Compound  Symmetry  Case  Functional  Remark  Result  experimental value
CsLuO2  R-3m  -  SG4  without LO-TO splitting  top optical phonon 470 cm⁻¹  -
fluorite CeO2  -  applied [001]–[110] shear of +3%  GGA-PBEsol  -  lowest optical phonon at the zone centre (negative if imaginary) 272.6 cm⁻¹; mean electronic relative permittivity 7.803; long-wavelength refractive index (mean over directions) 2.793  unstrained CeO2 (Fm-3m): electronic permittivity = 5.31 (single crystal, transmissivity and reflectivity), refractive index = 2.18 (at 550 nm)
NiPt3Al8  Pm-3m  -  r²SCAN  -  lowest optical phonon at the zone centre (negative if imaginary) 108.2 cm⁻¹  -
Ga2Te2Se  Cm  -  r²SCAN+D3(BJ)  doubtful  hole mass (harmonic mean over directions) 0.475 m_e  -